Calculated properties

## La2Rh3ZnSi4 in P-4m2, Co substituting for Rh (5-fold site), 1 in 12
HSE06 hybrid DFT results
density of states within about 0.4 eV of the Fermi level: 0.458 states/eV per atom

## intermetallic Y₂MnPt₃Al₄ in P-4m2, neutral Pt vacancy defect (5-fold site), supercell size: 30 atoms
HSE12s results
density of states within about 0.4 eV of the Fermi level: 0.484 states/eV per atom
spin polarisation near the Fermi level: -2.88 %
net spin moment of the cell: 11.65 μB
largest spin moment on one atom: 4.354 μB

## Sn₂Ge₅Se₂Te₅ in Cm, I-on-Se substitution (next to 6 Ge), 1/6 substitution
WC results
remark: doubtful: it includes the strain energy of another functional's geometry
substitution energy: 0.6 eV

## KLiNb₂O₆ (potassium lithium niobium oxide) in R3
r2SCAN meta-GGA results
remark: doubtful
hole mass (harmonic mean over directions): 2.432 m_e

## InAlGaN₃ (indium aluminum gallium nitride) in Pmn2₁
PET-MAD-S 1.6+D3(BJ) (machine-learned potential) results
bulk modulus: 180 GPa

## LiUN₂ (lithium uranium nitride) in I4₁/amd, (001)-oriented surface, 13.8 Å thick film
r2SCAN meta-GGA results
electron affinity: 1.9 eV

## Mg₄NiO₅ (magnesium nickel oxide) in C2/m, (100)-oriented surface, 12.8 Å thick film
PBEsol+DMFT results
theoretical band gap: 1.4 eV

## In₇PAs₄Sb₂ in P1, neutral P-on-As antisite (site 3 of 4), supercell size: 28 atoms
HSE06 hybrid DFT results
theoretical gap between filled and empty levels: 0.092 eV

## AgGaP₂Se₆ in P-31c, Cd-on-Ga substitution, 1/4 substitution
r2SCAN+rVV10 results
net spin moment of the cell: 1 μB
largest spin moment on one atom: 0.141 μB

## GeSi₇ in C2/m, P-on-Ge substitution, 1/6 substitution
r2SCAN meta-GGA results
remark: doubtful: the k-mesh, or the interpolation on it, may be too coarse
lattice constant a: 6.667 Å
lattice constant b: 3.859 Å
lattice constant c: 25.34 Å

## intermetallic Mg₃Zr₄ in P6₃/m
PET-OMAD-S (machine-learned potential) results
remark: without LO-TO splitting
top optical phonon: 269 cm⁻¹

## intermetallic SrAu₂In in P6₃/mmc, neutral Au vacancy defect, vs. pure elements, 32 atoms/cell
r2SCAN meta-GGA results
defect formation energy: 0.8 eV

## β-Mn2V2O7 in C2/m
r2SCAN meta-GGA results
largest spin moment on one atom: 4.162 μB
experiment: Mn2V2O7 (alpha, triclinic, P-1): ordered moment = 5.19 μB (single crystal, for Mn, 4 K, single-crystal neutron diffraction refinement)

## InGa3Al2As6 in Pm, neutral As vacancy (site 2 of 6), 48-atom cell, from the pure elements
LAK results
remark: doubtful: it includes the strain energy of another functional's geometry
defect formation energy: 4.4 eV

## YCo2P2 in P4/nmm
DFT (PBEsol) results
remark: without LO-TO splitting
top optical phonon: 423 cm⁻¹

## Nb₃CrAl₂C₂ (niobium chromium aluminum carbide) in P3m1
HSE06 hybrid DFT results
theoretical band gap: 0.0 eV